DFT results

Li2MgZnN2 (R3m) (+3% shear strain between [11-20] and [1-100]) was studied in rMS-RPBEl, where its calculated minimum direct band gap equals 1.294 eV. In the lab, Ga0.25Al0.75As (alloy, F-43m) shows a smallest direct gap of 2.42 eV (300 K, Schottky barrier photoresponse). Within HSE06, GaAl3As4 (P-4m2) is found to have a calculated minimum direct band gap of 2.112 eV. Within HSE06, Au2ZnSnS4 (I-42m) is found to have a conduction-band effective mass of 0.07 mₑ. Experiment gives Co4N (Pm-3m) an ordered moment of 1.75 μB (film, for Co, 17 K, polarised neutron reflectivity at 0.5 T). Within HSE06, Co4N (Pm-3m) is found to have a highest spin moment of any atom of 1.876 Bohr magnetons. Within PET-OMat-S (machine-learned potential), Al2PAs (Pmc21) is found to have a Tr(κL)/3 at room temperature of 39.06 W m-1 K-1 and a directionally averaged lattice thermal conductivity at room temperature without isotope scattering of 39.06 W m-1 K-1. Y3NiLi2Al3 (P-62m) (on the lattice of Y3NiZn2Al3) was studied in HSEsol (remark: doubtful: a missing or small moment may come from starting with too little spin, or none), where its density of states N(E) averaged over approximately EF ± 0.2 eV equals 0.707 states/eV per atom. TiMo5Sb2 (P-4m2) (on the lattice of TiV5Sb2) was studied in HSEsol, where its calculated band gap Eg equals 0.00 eV. Mg3Pb3Se5Te (P3m1) was studied in vdW-DF3-opt1, where its mean atomic volume equals 32.3 Å^3/atom. Ti3SnC (Pm-3m) was studied in HSE06, where its density of states N(E) averaged over approximately EF ± 0.2 eV equals 0.501 states/eV per atom. V6GeSi (Pm-3) was studied in PBEsol, where its lattice parameter a equals 4.676 Å, its theoretical density equals 6.600 g/cm³ and its average nearest-neighbor distance equals 2.356 Å. Within PBEsol, Sc2ZnGeN4 (I-4) is found to have a min. optical phonon freq. at Γ (imag. as negative) of 172.0 1/cm. Within r²SCAN+rVV10, ZrHfS3Se (P3m1) is found to have a hole effective mass (harmonic mean over directions) of 0.328 mₑ.